Hf2PtNiSi2 (R3m) was studied in LAK, where its formation energy equals -0.88 eV/atom.
Sr₅Ga₅Pb (P6̄m2, hexagonal) was studied in r²SCAN, where its density equals 5.399 g/cm³, its mean distance to the nearest neighbour equals 3.058 Å, its lattice constant a equals 5.788 Å, its lattice constant c equals 10.54 Å and its mean distance from the Pb site to its 5 nearest neighbours equals 3.401 Å.
Fe2AgSe2 (I4/mmm) (on the lattice of Fe2TlSe2) was studied in GGA-PBEsol, where its mean distance to the nearest neighbour equals 2.631 Å and its mean distance from the Ag site to its 12 nearest neighbours equals 3.394 Å.
Within GGA-PBEsol, RuGe₂ (P4/mmm, tetragonal) is found to have an elastic Debye temperature of 383.5 K.
Ga2AlBP3Sb (P3m1) (+1.5% biaxial strain in the (0001) plane) was studied in GGA-PBEsol, where its density of states within about 0.2 eV of the Fermi level equals 0.131 states/eV per atom, its energy relative to the unstrained cell equals 3.968 meV/atom and its mean in-plane stress, positive in tension equals 2.189 GPa.
Within PBEsol+DMFT, Sr₂CrF₆ (Cmce, orthorhombic) is found to have a largest lasting moment of a d shell in the paramagnet of 3.919 μB and a largest instantaneous moment of a d shell of 3.949 μB.
Within HSE06, hexagonal LiO (P63/mmc) (started as P63/mmc) is found to have a calculated smallest direct gap of 4.383 eV. In experiments on LiO (P63/mmc), the optical gap is 3.0 eV (powder, 295 K, UV/Vis diffuse reflectance).
TaMo₃Se₆Te₂ (Cm, monoclinic) was studied in MS-PBEl, where its density of states within about 0.4 eV of the Fermi level equals 0.321 states/eV per atom.
Within GGA-PBEsol, MgSn4Se5 (I4/m) (remark: doubtful: the gap is so narrow that the bands may be inverted) is found to have a hole mass (harmonic mean over directions) of 0.130 m_e.
Within GGA-PBEsol, V₉O₁₇ (P1̄, triclinic) (+1.5% biaxial strain in the (001) plane) is found to have a density of states within about 0.4 eV of the Fermi level of 0.547 states/eV per atom, a spin polarisation near the Fermi level of 74.20 % and a largest spin moment on one atom of 1.072 μB.
FeIr₂Ge (Fm3̄m, cubic) was studied in r²SCAN, where its lattice constant a equals 6.059 Å, its density equals 15.32 g/cm³ and its mean distance to the nearest neighbour equals 2.624 Å.
Ta₈Cr (I4/mmm, tetragonal) was studied in HSE06, where its volume equals 17.4 Å³/atom.
Au₆Cd (R3̄, rhombohedral) was studied in HISS, where its density of states within about 0.2 eV of the Fermi level equals 0.207 states/eV per atom.
Within r²SCAN, AgCd₂AlSe₄ (P1, triclinic) (P1 order with 58% unlike pairs) (remark: doubtful) is found to have a hole mass (harmonic mean over directions) of 0.473 m_e.
Within MACE-MPA-0 (machine-learned potential), ScTaPt₄Ga₂ (P6̄m2, hexagonal) is found to have a volume of 17.0 Å³/atom.
MoPt₃ (Pm3̄m, cubic) was studied in rev-vdW-DF2, where its density of states within about 0.2 eV of the Fermi level equals 1.129 states/eV per atom, its mean Fermi velocity equals 2.965 10⁵ m/s, its spin polarisation near the Fermi level equals 17.94 %, its shear modulus (Hill average) equals 104.4 GPa, its Young's modulus (Hill average) equals 276.4 GPa and its elastic constant C11 equals 362.7 GPa.